Computed values

| Formula | Space group | Functional | Volume [Å³ per atom] | experiment |
|---|---|---|---|---|
| Cs$_8$CoAu$_8$I$_{16}$Br$_7$ | P1 | r²SCAN+rVV10 | 38 | - |
| Fe7Si4O16 | P21/c | DFT-r2SCAN | 11 | - |
| tulameenite (FePt$_2$Cu) | - | DFT-r2SCAN | 14 | - |
| HfTi2N2 | Immm | DFT-r2SCAN | 12 | - |
| Rb3Bi2I6Br3 | P21/c | r²SCAN+rVV10 | 42 | - |
| Cs2GaF5 | Pnma | r²SCAN+rVV10 | 18 | - |
| Rb2LiFeF6 | Fm-3m | r²SCAN+U | 14 | Rb2LiFeF6 (R-3m): volume = 14.37 Å³/atom (diffraction) |
| LaAu$_{11}$Ga | C2/m | DFT-r2SCAN | 19 | - |
| Fe7GaAl4 | P4/mmm | DFT-r2SCAN | 12 | - |
| chalcopyrite CdGeP2 | I-42d | r²SCANh | 22 | volume = 22.15 Å³/atom (diffraction) |
| PbS$_3$ | P2$_1$/m | r²SCAN+rVV10 | 25 | - |
| HoPt$_8$ | I4/mmm | DFT-r2SCAN | 16 | - |